{"compound": "Zr7In3N2", "space_group": "Cmmm", "method": "r2SCAN", "bulk modulus K [GPa]": 131}
{"compound": "Ti2AlN", "space_group": "R-3m", "lab value": "Ti2AlN (P63/mmc): bulk modulus 169 GPa (powder, synchrotron X-ray diffraction in a diamond anvil cell to about 50 GPa)", "method": "r2SCAN", "bulk modulus K [GPa]": 163}
{"compound": "Ba5Ru2O9Br2", "space_group": "P63/mmc", "method": "HSE06", "computed minimum vertical gap between the valence and conduction bands [eV]": 2.85}
{"compound": "Cu2Si", "space_group": "Immm", "method": "r2SCAN", "per-atom electron population of the occupied Cu(3d) states": 9.7, "occupied Cu 3d band centre relative to E_F [eV]": -3.93, "per-atom electron population of the occupied Si(3p) states": 3.2, "occupied Si 3p band centre relative to E_F [eV]": -4.82}
{"compound": "Ca2Mg3Sn4", "space_group": "Cmce", "method": "r2SCAN", "average volume of calcium atoms by Bader partitioning [Å³]": 16.2, "average volume of magnesium atoms by Bader partitioning [Å³]": 7.9, "average volume of tin atoms by Bader partitioning [Å³]": 45.1}
{"compound": "CaSn2As2", "space_group": "R-3m", "method": "r²SCAN+rVV10", "average net Bader charge per Ca atom [e]": 1.43, "average net Bader charge per Sn atom [e]": 0.54, "average net Bader charge per As atom [e]": -1.25}
{"compound": "TaRh2Pt3", "space_group": "Fddd", "method": "r2SCAN", "N_5d(E_F) of Ta in states/(eV·Ta atom)": 0.40, "N_4d(E_F) of Rh in states/(eV·Rh atom)": 1.12, "N_5d(E_F) of Pt in states/(eV·Pt atom)": 0.66}
{"compound": "LaZn9Al2", "space_group": "I41/amd", "method": "r2SCAN", "electric field gradient V_zz at La [×10²¹ V/m²]": 1.66, "asymmetry parameter of the electric field gradient at La": 0.00, "La quadrupolar coupling constant C_Q (absolute value) [MHz]": 8.25, "highest ν_NQR(La) [MHz]": 1.77, "electric field gradient V_zz at Al [×10²¹ V/m²]": -1.33, "asymmetry parameter of the electric field gradient at Al": 0.76}
{"compound": "Na3LaS3", "space_group": "R-3", "method": "r²SCAN+rVV10 shifted to the HSE06 gap", "static index of refraction (electronic only)": 2.03, "electronic dielectric constant": 4.11, "n at 589 nm": 2.12, "long-wavelength Δn": 0.023, "birefringence at a wavelength of 589 nm": 0.027, "Abbe value": 16}
{"compound": "BaPtSn2Si", "space_group": "I4mm", "method": "r2SCAN", "real permittivity ε′ at 633 nm": 6.0, "absorptive part ε_2 of the complex permittivity for 633 nm light": 21}
{"compound": "UFe2Zn20", "space_group": "Fd-3m", "method": "r2SCAN", "shortest Fe–Zn bond length [Å]": 2.47, "minimum Zn–Zn interatomic distance [Å]": 2.61, "shortest U–Zn bond length [Å]": 3.02}
{"compound": "MgSn4Te5", "space_group": "R-3m", "method": "r²SCAN+rVV10", "real permittivity ε′ at 633 nm": -1.8, "absorptive part ε_2 of the complex permittivity for 633 nm light": 51}